crystal; symmetry; case; functional; remark; result; lab value
VN (vanadium mononitride); P-6m2, hexagonal; on the lattice of NbN; PBEsol; doubtful; mean density of states in a window of roughly ±0.2 eV centred on EF 0.199 states/eV per atom; -
AgLaO6Ti2; P4/mmm, tetragonal; -; LDA; -; average volume per atom 11.3 Å3/atom; -
cubic perovskite O3SrTa; Pm-3m, cubic; -; PBE; -; average volume per atom 13.4 Å3/atom; -
AlGaO3; Pmn21, orthorhombic; -; r2SCAN; -; calculated band-gap energy 3.11 eV; AlGaO3 (alloy, R-3c): band gap 6.45 eV (film, XPS energy-loss onset)